Calculated properties

According to GGA-PBEsol, AlB3N4 (space group Pm) (remark: doubtful) has a hole mass (harmonic mean over directions) of 0.946 m_e. At the rev-vdW-DF2 level, WReTe4 (space group No. 187) (at 4.5 GPa) shows a calculated band gap of 0.00 eV. According to PET-OMat-S (machine-learned potential), ordered Sn1.5Ge1.5N4 (space group No. 146) has a bulk modulus of 122 GPa. According to GGA-PBEsol, Si2GeO6 (space group No. 21) (+2% biaxial strain in the (010) plane) has an energy relative to the unstrained cell of 6.255 meV/atom and a mean in-plane stress, positive in tension of 3.535 GPa. At the PET-OMAD-S (machine-learned potential) level, ordered GaP0.125As0.875 (space group No. 6) shows an energy of formation of -0.32 eV/atom. At the PET-MAD-S 1.6+D3(BJ) (machine-learned potential) level, Ga3P2Sb (space group I-4m2) shows a volume of 22.5 Å³/atom. According to MS2, ordered Zr0.25Ti0.75Si (space group No. 6) (at 2 GPa) has a density of states within about 0.2 eV of the Fermi level of 0.275 states/eV per atom. According to PBE+D4, GaAlO3 (space group No. 8) (+1.5% biaxial strain in the (001) plane, other dimensions held) has a calculated smallest direct gap of 3.028 eV. In experiments on GaAlO3 (alloy, R-3c), the band gap is 6.45 eV (film, XPS energy-loss onset).